DFT results

Sr3Pd3Sn (Cmcm), (170) surface; r²SCAN+rVV10; vacuum work function: 2.67 eV
trigonal BaPbTeO6 (P312, #149); r2SCAN; highest principal lattice thermal conductivity (LTC) at room temperature from an r2SCAN phonon BTE calculation: 4.41 W/(m·K)
NdCo2Ge2 (I4/mmm); PBEsol; density: 8.47 g/cc; energy relative to competing phases: -65 meV per atom; total DOS at the Fermi energy: 0.65 per eV per atom
Ga2SnTe (I-42d), temperature: 800; PET-MAD; CTE anisotropy Δα (max − min over a, b and c) between 300 K and 800 K, from MD using a universal MLIP: 0.3 ppm/K
monoclinic YCuSi2 (C2/m, #12), spin-orbit: if heavy; anisotropic Eliashberg theory in r²SCAN; anisotropic Migdal–Eliashberg critical temperature T_c (r²SCAN, SOC-corrected where applicable): 0.0 K
monoclinic Ag2HgGeSe2S2 (C2, #5), carriers: holes, per-atom: 0.1; r2SCAN; ω_log (r2SCAN, 0.1 holes/atom): 6.6 meV
orthorhombic K3Y(BO3)2 (Pnnm, #58); r2SCAN; highest principal lattice thermal conductivity (LTC) at room temperature from an r2SCAN phonon BTE calculation: 1.19 W/(m·K)
monoclinic vanadium trioxide (V2O3) (C2/c, #15); Boltzmann equation in the hybrid HSE06; proportion of κ_lat carried by interband phonon tunnelling at room temperature in HSE06: 1.65 %; mean fractional phonon linewidth ⟨Γ/ω⟩ at room temperature from HSE06: 1.0 %
monoclinic Er2O2Te (C2/c, #15); r2SCAN; formation energy per atom: -3.31 eV per atom
monoclinic FeCoB2 (P2_1/m, #11); r²SCAN+DMFT at 600 K with a fixed double counting; sensitivity of the electrical resistivity to a factor-of-ten decrease in the assumed scattering rate: 49 %
cubic K2LiAlF6 (Fm-3m, #225); r2SCAN; bulk elastic modulus: 58 GPa
monoclinic Y2FeCrO6 (P2_1/c, #14); Meep, on r²SCAN+U with the gap of HSE06; ER of the wire-grid polarizer (WGP) at 248 nm: 9.3 dB
GaAl2N3 (Cm); Boltzmann equation in r²SCAN; proportion of κ_L due to wave-like phonon tunnelling at room temperature (Boltzmann equation, r2SCAN): 0.00 %; max-to-min anisotropy ratio of the phonon thermal conductivity at room temperature from r²SCAN BTE calculations: 1.47; lattice thermal conductivity along the least conductive direction at room temperature (BTE, r2SCAN): 105.80 W/(m·K); r2SCAN average phonon linewidth-to-frequency ratio at room temperature: 0.3 %; lattice thermal conductivity (κ_xx + κ_yy + κ_zz)/3 at room temperature in r2SCAN: 129.2 W/(m·K)
trigonal Sc6O (P-31m, #162); r2SCAN; shear modulus G: 45 GPa; Young's modulus of elasticity: 112 GPa
triclinic Bi3W2SbO12 (P1, #1); BSE on r²SCAN; linear dichroism at the O 1s absorption edge: 3.50 Mb; BSE depth of the lowest-energy O K-edge XAS peak below the CBM: 0.5 eV
orthorhombic MgZr2O5 (Cmcm, #63); MPB, on r²SCAN with the gap of HSE06; min. wavelength for anomalous dispersion (negative β_2) in a waveguide: 589 nm
orthorhombic InAsSe (Pnma, #62); r²SCAN's bands fitted to HSE06's (with spin-orbit coupling); SOC-included HSE06 gap of the input bands: 1.16 eV
orthorhombic Na2CoGeO4 (Pmn2_1, #31); r²SCAN+U; bulk elastic modulus: 80 GPa
rhombohedral Y3InSe6 (R3, #146); AMSET without the carriers' screening of phonons (r²SCAN's bands fitted to HSE06's, with spin-orbit coupling); μ_n at 600 K from AMSET: 3 cm²/(V s); n-type PF_max at 600 K calculated with AMSET: 6.1 μW/(cm K²); thermoelectric power from AMSET for 10¹⁹ electrons/cm³ at 600 K: -495 μV K⁻¹; zT_max (n-type, 600 K, assumed κ_lat): 0.32; electron mobility μ_e at 600 K along the second-highest-mobility axis (AMSET): 4 cm²/(V s); polar optical phonon scattering rate of electrons in the pure crystal at 600 K: 441.6 per ps
trigonal CaMg2P2 (P-3m1, #164); r²SCAN, from the elastic constants; compressional wave speed in the polycrystal: 7.27 km/s; v_t (polycrystal): 4.45 km/s; Debye temperature (T_D) derived from the elastic tensor: 525 K
β-tellurium(IV) oxide (Pbca, #61); HSE06+D3; average volume per atom: 15.0 A^3/atom [experiment: volume = 15.36 Å³/atom (diffraction)]
monoclinic Cu2TiSe3 (C2/m, #12); derived from AMSET without the carriers' screening of phonons (r²SCAN's bands fitted to HSE06's, with spin-orbit coupling), and from the phonons' Boltzmann equation (r²SCAN+rVV10); maximum n-type thermoelectric figure of merit at 600 K (κ_L scaled from 300 K): 0.657
chalcopyrite magnesium germanium diarsenide, (102) surface plane; r2SCAN; E_surf: 0.69 J m-2
trigonal Y6MnSi2S14 (P3, #143); Boltzmann equation in r²SCAN (remark: without scattering by spins); κ_ph anisotropy (most conductive over least conductive direction) at room temperature in r2SCAN: 1.14; κ_lat along the lowest-conductivity axis (T = 300 K, r²SCAN): 1.87 W/(m·K); κ_l,avg (300 K, phonon BTE, r2SCAN): 1.96 W/(m·K)